With r²SCAN+rVV10, we obtain for tetragonal KNd2Co2Si2 (space group I4/mmm, tetragonal) (remark: 4f moments left out; the magnetic order is undecided) a highest magnetic moment on any atom of 0.66 μB, a saturation magnetic polarisation J_s of 0.08 T, a magnitude of the spin polarization at the Fermi level of 41 % and an energy advantage of parallel spin alignment over the best alternative arrangement of 5 meV per magnetic atom.

With r2SCAN, we obtain for monoclinic Ag2CdSiSe2S2(100) surface (space group C2, monoclinic) (remark: may be polar) a surface energy per unit area of 0.94 J/m².

Calculations on triclinic K2LiV5O14·5H2O (space group P-1, triclinic) with r2SCAN yield a magnetization M of 0.00 μB/atom.

With PBEsol, we obtain for trigonal WPt3 (space group P-3m1, trigonal) a magnetization M of 0.00 μB/atom.

Calculations on trigonal Hf2Sb2N (space group P-3m1, trigonal) with r2SCAN yield a ρ of 9.90 g cm⁻³, an energy above the convex hull of competing phases of 159 meV atom⁻¹, an atomization energy per atom of 5.41 eV/atom and a density of states at the Fermi energy of 0.42 per eV per atom.

With r2SCAN, we obtain for orthorhombic LaReBeB3(041) surface (space group Pbam, orthorhombic) a surface energy per unit area of 2.00 J/m².

Calculations on a neutral lutetium vacancy (V_Lu) in monoclinic Lu8O11 (space group Cc, monoclinic) with r2SCAN yield a total magnetic moment change ΔM upon vacancy formation of 1 μB.

With r2SCAN, we obtain for cubic TbCu4Ag (space group F-43m, cubic) (remark: 4f moments left out) a magnetization M of 0.00 μB/atom.

Calculations on AgAu2Sc6Ga3O15 (space group Cmc21) with r2SCAN yield a ρ of 6.12 g cm⁻³, an energy above the convex hull of competing phases of 13 meV atom⁻¹ and an atomization energy per atom of 5.86 eV/atom.

With r2SCAN, we obtain for cubic Ba3Ru4Sn13 (space group Pm-3n, cubic) a ρ of 7.73 g cm⁻³, an energy above the convex hull of competing phases of 98 meV atom⁻¹, an atomization energy per atom of 3.98 eV/atom and a density of states at the Fermi energy of 0.44 per eV per atom.

Calculations on the (010) surface of Nb2Mo3O14 (space group Imm2) with r²SCAN+rVV10 (remark: the crystal distorts in a learned potential) yield a semilocal IP of 8.69 eV and a CBM depth below vacuum (semi-local functional) of 7.11 eV.

With r²SCAN+rVV10, we obtain for the (11-21) surface of BiAlGeO6 (space group P312) a semilocal IP of 7.30 eV and a CBM depth below vacuum (semi-local functional) of 6.91 eV.

Calculations on hexagonal YFe3Ge2 (space group P6/mmm, hexagonal) with r2SCAN yield a theoretical E_g of 0.00 eV.

Calculations on tetragonal InTi2OTe2 (space group P4/mmm, tetragonal) with r2SCAN yield a highest magnetic moment on any atom of 0.65 μB, a saturation magnetic polarisation J_s of 0.00 T, a magnitude of the spin polarization at the Fermi level of 0.00 % and an energy advantage of parallel spin alignment over the best alternative arrangement of -50 meV per magnetic atom.

Calculations on helium in an interstitial position (He_i) in tetragonal Zn3GaO4 (space group I-42m, tetragonal) with r2SCAN yield a total magnetic moment of the cell with one extra He atom relative to the pristine cell of 0.00 μB.

Calculations on Hf4Ge2Si4SbTe (space group Amm2) with r2SCAN yield an incompressibility of 111 GPa.

With learned potential, on a structure that it relaxed and DFT didn't, we obtain for tetragonal TaMo4(105) surface (space group I4/mmm, tetragonal) a ΔE_H* (MLFF energy and relaxation, not DFT-relaxed) of -0.93 eV, a ΔE_C* (MLFF energy and relaxation, not DFT-relaxed) of 1.15 eV and a MLIP adsorption energy of CH3 at the MLIP-relaxed geometry, without DFT relaxation of -0.29 eV.

With r2SCAN, we obtain for a dilute Ir solute in V15IrB16 (space group Pmm2) a dopant solution energy of 0.61 eV, a dopant solution energy at the solubility limit of 0.95 eV, a volume change per dopant atom of 1.8 Å^3 and a binding energy E_bind between a dopant atom and a vacancy of 1.16 eV.

Calculations on orthorhombic Mo2P(010) surface (space group Pnma, orthorhombic) with r2SCAN yield a surface energy per unit area of 2.32 J/m².

Calculations on hydrogen in an interstitial position (H_i) in trigonal Fe5Ni6Ga (space group P-3m1, trigonal) with r2SCAN yield an interstitial hydrogen binding energy of -0.05 eV, a lattice volume expansion due to a single hydrogen interstitial of 1.4 Å^3, a total magnetic moment of the cell with one extra H atom relative to the pristine cell of -0.68 μB and a net magnetic moment reduction caused by one added H atom of 0.68 μB.

Calculations on Nb2W3Re3N12 (space group P-62m) with PBEsol yield an incompressibility of 255 GPa.

Calculations on triclinic Li3SrAlO4 (space group P-1, triclinic) with an estimate of Ce³⁺'s light (r²SCAN+U ΔSCF and a learned potential's force constants) yield an estimated ΔE_Stokes(Ce³⁺) of 0.23 eV and a predicted full width at half maximum of each of the two Ce³⁺ emission sub-bands at 300 K of 191 meV.

Calculations on rhombohedral TiW3C4 (space group R-3m, rhombohedral) with r2SCAN yield a magnetization M of 0.00 μB/atom.

Calculations on In3GaTe4 (space group I-42m) with r²SCAN+rVV10 yield an E_form of -0.36 eV/atom.

Calculations on rhombohedral Zr3Sn2N2 (space group R-3m, rhombohedral) with r2SCAN yield an incompressibility of 139 GPa.

With HSE06, we obtain for tetragonal ordered In0.5Ga0.5As (space group P-42c, tetragonal) a theoretical E_g of 0.78 eV. As measured, In0.5Ga0.5As (alloy, F-43m) has a band gap of 0.75 eV.

With r²SCAN+rVV10, we obtain for trigonal Ba2CaCu2Si2 (space group P-3m1, trigonal) an interlayer slip barrier per unit area of 0.33 meV/Å^2 and an interlayer sliding barrier (at the harder gap if there are two) of 0.33 meV/Å^2.

With HSE06, we obtain for triclinic Ag4AuRu3(SO4)8 (space group P-1, triclinic) a volume of 13.8 Å3/atom.

With r2SCAN, we obtain for monoclinic LiCaLaWO6(110) surface (space group P2_1, monoclinic) a surface energy per unit area of 0.91 J/m².

Calculations on monoclinic Mg7Be16N15 (space group C2/m, monoclinic) with SCAN yield an E_form of -1.20 eV/atom.

With r2SCAN, we obtain for NaScHf2S6 (space group C2/m) an elastic shear modulus of 22 GPa and an E-modulus of 53 GPa.

Calculations on CaBi2O5 (space group Pbca) with HSE06 yield a theoretical min. direct gap of 1.68 eV.